DFT results

r2SCAN run on Na2Fe2Ge2N (C2/m) finished: volume per atom = 16.5 Å³ per atom
r2SCAN run on Cu2CdSnTe3Se (Cm) finished: electronic contribution to the dielectric constant from r2SCAN = 15.33
r2SCAN+rVV10 run on YIrCu (Imma), (013) surface finished: work function φ = 3.75 eV
G0W0@r2SCAN, with the vacuum from r2SCAN run on BaZnSe₂O₆ (P2₁/c), (010) facet finished: EA (G0W0) = 1.54 eV, ionisation potential of the most stable crystal face from one-shot GW = 8.07 eV
HSE06 run on PbSnO3 (I4/m) finished: calculated energy band gap = 2.71 eV; vs observed: PbSnO3 (Fd-3m): band gap = 2.8 eV (powder, UV-vis diffuse reflectance)
G0W0@r2SCAN run on Ga₄SbAs₃ (P4̄3m), start: r²SCAN finished: lowest direct r2SCAN+G0W0 bandgap = 0.90 eV, ΔE_g (direct minus fundamental, G0W0 from r²SCAN) = 0.00 eV; vs observed: GaAs0.75Sb0.25 (alloy, F-43m): band gap = 1.08 eV (film, 300 K, photoemission)
HSE06 run on Ag2CdSnTe4 (I-4) finished: formation enthalpy = -0.33 eV per atom
r2SCAN+rVV10 run on Aurivillius-phase Ta₂Bi₂SrO₉ (Cmc2₁) finished: formation enthalpy = -2.66 eV per atom
r2SCAN run on Fe5Ir4 (I4/mmm), (101) surface finished: specific surface energy = 2.47 J/m^2
r2SCAN+U run on Ti₂Mn₃Li₄O₁₀ (P1̄) finished: calculated direct band gap = 1.26 eV
r2SCAN run on Hf₇BiBaO₁₆ (P1) finished: formation enthalpy = -3.45 eV per atom
r2SCAN run on MgFeGaO4 (P4122) finished: largest atomic magnetic moment = 3.92 μ_B, J_s = 0.00 T, energy of the lowest non-ferromagnetic order relative to the ferromagnetic state = -14 meV per magnetic atom